First-principles data

formula	symmetry	system	theory	remark	result	measured
monoclinic AuPSe2	Pm	-	HSE06+D3(BJ)	-	computed energy gap 0.6 eV	-
monoclinic AlNiLa	C2/m	-	PBEsol	-	enthalpy of formation -0.5 eV atom⁻¹	-
epsilon-tellurium(IV) iodide	-	(001) in-plane biaxial strain of -2.4%	HSEsol	doubtful: the step to a band edge, which was taken from another method's bands, may not hold here	computed energy gap 2.3 eV	-
orthorhombic FeCaSi2	Cmcm	-	PBEsol	-	electronic density of states near the Fermi level (within about 0.2 eV) 0.755 states/eV per atom; max. atomic spin moment ms 0.730 μB	-
triclinic C3H5N9	P-1	-	optB88-vdW	-	computed minimum vertical band gap 3.383 eV	-
Cr5Ge	Cmmm	-	SevenNet-l3i5 (machine-learned potential)	-	bulk modulus B0 197 GPa	-
ZrB12	Fm-3m	-	TM	-	volume 8 Å³ per atom	volume 7.82 Å³/atom (293 K, diffraction)
trigonal Sb4TeSe3Cl4	P3m1	-	TPSSh	-	computed minimum vertical band gap 1.639 eV	-
monoclinic ordered Hg0.6Zn0.4Se0.2Te0.1S0.7	Pm	with the lattice vectors of Cd6Zn4Se2TeS7	B3LYP	doubtful	computed minimum vertical band gap 0.546 eV	-
orthorhombic Cu3Co	Cmcm	udud magnetic order	r2SCAN	-	electronic density of states near the Fermi level (within about 0.4 eV) 0.492 states/eV per atom; max. atomic spin moment ms 1.683 μB	-
monoclinic Ga2Li2SiS6	Cc	-	r2SCAN	-	transverse sound velocity vt of the polycrystalline aggregate 2.877 km s⁻¹; elastic Debye temperature θD 345.4 K	-
cubic AlOsRuZr	F-43m	-	LDA	-	enthalpy of formation -0.5 eV atom⁻¹	-
tetragonal dimanganese boride	I4/mcm	(001) plane strained biaxially by +3%, remaining dimensions unchanged	MACE-MPA-0 (machine-learned potential)	-	energy difference ΔE with respect to the unstrained lattice 23.71 meV/atom; average in-plane stress (tensile positive) 13.56 GPa	-
In2AsSb2P5	I-4m2	-	PET-OMat-S (machine-learned potential)	doubtful: it relaxed to a cell whose proportions differ from the given one's by over 8%	enthalpy of formation 0.2 eV atom⁻¹	-
gray As	R-3m	-1% uniaxial strain along [1-100]	r²SCAN+D3(BJ)	-	volume 22 Å³ per atom	unstrained As (R-3m): volume 21.33 Å³/atom (78 K, diffraction)
HfMnAg	I4mm	-	HSE06	-	magnetic moment 1.0 Bohr magnetons per atom	-